Simulation summary

With hybrid DFT (HSE06), we obtain for Zn2MgO3 (space group P-3m1) a calculated smallest direct gap of 3.662 eV. In experiments on Zn2MgO3 (alloy, P63mc), the band gap is 3.99 eV (film, optical transmission).
Calculations on Cd3Ga2 (space group P-3m1) with DFT (r2SCAN) yield a density of states within about 0.2 eV of the Fermi level of 0.316 states/eV per atom, an elastic constant C11 of 61.98 GPa, an elastic constant C12 of 50.64 GPa, an elastic constant C13 of 36.74 GPa, an elastic constant C33 of 72.45 GPa and an elastic constant C44 of -1.29 GPa.
With MEAM (force field), we obtain for Fe7Mn (space group Fm-3m) a shear modulus (Hill average) of 45.57 GPa, a Young's modulus (Hill average) of 125.4 GPa, an elastic constant C11 of 194.6 GPa, an elastic constant C12 of 154.9 GPa, an elastic constant C44 of 78.70 GPa and a Poisson's ratio (Hill average) of 0.376.
With TM, we obtain for Al4Fe5Si (space group P4/mmm) (remark: doubtful: it includes the strain energy of another functional's geometry) a formation energy of -0.4 eV per atom.
With MACE-MPA-0 (machine-learned potential), we obtain for MnNb2Ti (space group Immm) a shear modulus (Hill average) of 69.45 GPa, a Young's modulus (Hill average) of 184.2 GPa, a Poisson's ratio (Hill average) of 0.326, a longitudinal speed of sound in a polycrystal of 5.967 km/s, a transverse speed of sound in a polycrystal of 3.031 km/s and an elastic Debye temperature of 402.6 K.
Calculations on TiSnS4 (space group I-4) with GW (G0W0@HSE06) yield a calculated smallest direct gap of 2.967 eV.
With rVV10, we obtain for RuTi3 (space group P4/mmm) a density of states within about 0.2 eV of the Fermi level of 1.350 states/eV per atom, a mean Fermi velocity of 2.756 10⁵ m/s and an energy relative to the Immm structure of 40.29 meV/atom.
Calculations on TiS2 (space group Pbca) with DFT (PBEsol) yield a lowest optical phonon at the zone centre (negative if imaginary) of 80.05 cm⁻¹.
Calculations on Hg4S3Se (space group I4/mmm) with PET-MAD-S 1.6 (machine-learned potential) yield an elastic constant C44 of 23.79 GPa, a Poisson's ratio (Hill average) of 0.385, a longitudinal speed of sound in a polycrystal of 3.124 km/s, a transverse speed of sound in a polycrystal of 1.349 km/s and an elastic Debye temperature of 162.2 K.
With PET-OMAD-S (machine-learned potential), we obtain for Cd2MgSe3 (space group Cmc2_1) a volume of 27 Å³ per atom.
Calculations on Cd3HgS2SeTe (space group Cm) with DFT-LDA yield an energy of mixing from Cd3HgSe3Te and Cd3HgS3Te in the Cm structure of -0.106 meV/atom.
Calculations on CdAlSbSe (space group R3m) (-3% biaxial strain in the (0001) plane, other dimensions held) with DFT (PBEsol) yield an energy relative to the unstrained cell of 20.91 meV/atom and a mean in-plane stress, positive in tension of -4.176 GPa.
Calculations on BaF6Zr (space group Fm-3m) (on the lattice of SrZrF6) with TASK yield a calculated band gap of 9.0 eV.
Calculations on Ge9Pb (space group I-4m2) with DFT (PBEsol) yield an elastic constant C33 of 94.55 GPa, an elastic constant C44 of 43.43 GPa, a Poisson's ratio (Hill average) of 0.253, a longitudinal speed of sound in a polycrystal of 4.277 km/s, a transverse speed of sound in a polycrystal of 2.460 km/s and an elastic Debye temperature of 280.1 K.
With r2SCAN+D3(BJ), we obtain for Mg4RbSr (space group F-43m) a calculated band gap of 0.0 eV.
Calculations on CsN2P (space group Fd-3m) with MACE-MPA-0 (machine-learned potential) (remark: without LO-TO splitting) yield a highest zone-center phonon frequency of 1009 cm⁻¹.
Calculations on MgZn4S3Te2 (space group Imm2) (-1% uniaxial strain along [100]) with DFT (r2SCAN) yield a longest distance from Te to its first shell of neighbours of 2.727 Å and a mean transverse strain of 0.286 %.
Calculations on CaPtWO6 (space group P312) with TASK yield a hole mass (harmonic mean over directions) of 1.992 m_e.
With GW (G0W0@r2SCAN), we obtain for stannite Cu2CdGeSe4 (space group I-42m) a calculated smallest direct gap of 0.315 eV. Experimentally, it has a band gap of 1.2 eV (tetragonal stannite, single crystal, 300 K, optical absorption).
Calculations on Au5Sn (space group R32) with r2SCAN-L yield a density of states within about 0.4 eV of the Fermi level of 0.293 states/eV per atom.
Calculations on CsCl-type CoTi (+2.25% shear strain between [001] and [110]) with DFT (PBEsol) yield a lowest optical phonon at the zone centre (negative if imaginary) of 230.6 cm⁻¹.
Calculations on AgAlCd2Te4 (space group I-42m) (+3% biaxial strain in the (001) plane, other dimensions held) with DFT (r2SCAN) yield a calculated band gap of 1.2 eV.
Calculations on CHf2Si (space group P6_3/mmc) with hybrid DFT (HSE06) yield a volume of 15 Å³ per atom.
With DFT (r2SCAN), we obtain for FrLiSeTeZn (space group C222_1) a density of 5.584 g/cm³, a mean distance to the nearest neighbour of 2.843 Å, a lattice constant a of 6.213 Å, a lattice constant b of 15.57 Å, a lattice constant c of 6.172 Å and a mean distance from the Zn site to its 8 nearest neighbours of 2.865 Å.